How well do first-principles methods describe Fe2N (P-3m1)?

Lattice constant c
- calculated, PBEsol: 4.132 Å
- lab: 4.41 Å (electron diffraction)